PBE+D3(BJ) gives the trigonal Zn3SSeTe (11-20) surface (P3m1, no. 156) (film thickness 4.0 Å) an ionization potential of 5.62 eV.
PBE predicts that the orthorhombic copper silver sulfide (010) surface (Cmcm, no. 63) (film thickness 13.5 Å) has an ionization potential of 4.83 eV.
PBE predicts that the hexagonal titanium(IV) oxide (10-11) surface (P6222, no. 180) (film thickness 3.9 Å) has an ionization potential of 7.43 eV. As measured, TiO2 (phase not stated) has an ionisation energy of 7.3 eV.
PBEsol predicts that the trigonal ordered Mg0.5Hg0.5O (11-20) surface (P3m1, no. 156) (film thickness 6.7 Å) has an ionization potential of 6.26 eV.
PBE gives the (100) facet of stishovite (silicon(IV) oxide) (film thickness 10.6 Å) an ionization potential of 8.58 eV. Experimentally, SiO2 (amorphous) has an ionisation energy of 9.4 eV.
r²SCAN+rVV10 gives an ultrathin sheet of rhombohedral InSbSTe2 (R3m, no. 160) (1L nanosheet) (remark: doubtful) an ionization potential of 5.64 eV.
PBE predicts that the (100) surface of WRuO4 (P-421m) (7.1 Å film) has an ionization potential of 5.70 eV.
rev-vdW-DF2 predicts that the α-magnesium dihydride (001) surface (film thickness 9.0 Å) has an ionization potential of 5.66 eV.
PBEsol gives the rhombohedral MgInAlO4 (11-20) surface (R3m, no. 160) (film thickness 8.2 Å) an ionization potential of 5.77 eV.
PBE gives the (11-20) surface of In2CS (P3m1) (7.6 Å film) an ionization potential of 4.90 eV.
LDA gives the trigonal SnSi2Ge3 (11-20) surface (P3m1, no. 156) (4.1 Å layer with hydrogen surface passivation) an ionization potential of 5.07 eV.
PBEsol gives the (010) surface of YScN2 (C2/m) (8.3 Å film) an ionization potential of 2.96 eV.
LDA predicts that an ultrathin sheet of orthorhombic chromium thiobromide (Pmmn, no. 59) (1L nanosheet) has an ionization potential of 5.73 eV.
PBE+D3(BJ) gives an ultrathin sheet of monoclinic Hf3S5Se (Cm, no. 8) (2 ML) an ionization potential of 6.04 eV.
HSE06 gives the hexagonal-diamond germanium (0001) surface (10.0 Å layer with hydrogen surface passivation) an ionization potential of 4.73 eV.
r²SCAN+rVV10 gives an ultrathin sheet of rhombohedral Sb2SSeTe (R3m, no. 160) (3 ML) (remark: doubtful) an ionization potential of 5.74 eV.
HSE06 gives the tetragonal ordered Mg0.5Zn0.5O (110) surface (P4/mmm, no. 123) (film thickness 8.6 Å) an ionization potential of 5.64 eV.
TPSS predicts that an ultrathin sheet of orthorhombic diantimony triselenide (Pnma, no. 62) (1L nanosheet) has an ionization potential of 5.25 eV. In the lab, Sb2Se3 (orthorhombic, Pbnm setting, Pnma) shows an ionisation energy of 5.13 eV ((100) face, XPS valence band edge and secondary electron cut-off).
LDA predicts that an ultrathin sheet of rhombohedral BiSbTe3 (R3m, no. 160) (2 ML) (remark: doubtful) has an ionization potential of 5.05 eV.
PBEsol+D3(BJ) gives the orthorhombic Ga2AlAs3 (100) surface (Imm2, no. 44) (film thickness 4.1 Å) an ionization potential of 5.31 eV.
HSE06 predicts that a (100) surface slab of ordered AlP0.6As0.4 (~8 Å thick ({110} of the parent cubic lattice)) has an ionization potential of 6.09 eV.
PBEsol predicts that the (110) facet of hafnon (hafnium(IV) silicate) (film thickness 7.0 Å) has an ionization potential of 7.87 eV.
optB88-vdW gives an ultrathin sheet of hexagonal WAsBr (P63mc, no. 186) (1L nanosheet) (remark: doubtful) an ionization potential of 5.88 eV.
PBE+D3(BJ) gives the (010) surface of InGaAl2N4 (Cm) (4.8 Å film) an ionization potential of 5.27 eV.
r2SCAN gives the monoclinic ordered Bi2S1.5Te1.5 (010) surface (Cm, no. 8) (film thickness 8.4 Å) an ionization potential of 5.03 eV.
PBE gives the tetragonal Mg2SnSiN4 (100) surface (I-4, no. 82) (film thickness 9.5 Å) an ionization potential of 5.33 eV.
HSE06@PBE predicts that the (11-20) surface of Ga3P2As (P3m1) (7.8 Å film) has an ionization potential of 5.63 eV.
HSE06 predicts that the monoclinic Os2P2NCl (010) surface (Pc, no. 7) (film thickness 16.8 Å) has an ionization potential of 5.31 eV.
LDA predicts that the (010) surface of InI (Cmcm) (6.2 Å film) has an ionization potential of 4.90 eV.
PBE predicts that the rhombohedral ordered Cd0.5Hg0.5Te (11-20) surface (R3m, no. 160) (film thickness 4.7 Å) has an ionization potential of 5.24 eV.
PBEsol predicts that a (100) surface slab of yttrium(III) phosphate (around 10 Å in thickness) has an ionization potential of 7.31 eV.
HSE06 gives an ultrathin sheet of H3OCl an ionization potential of 8.95 eV.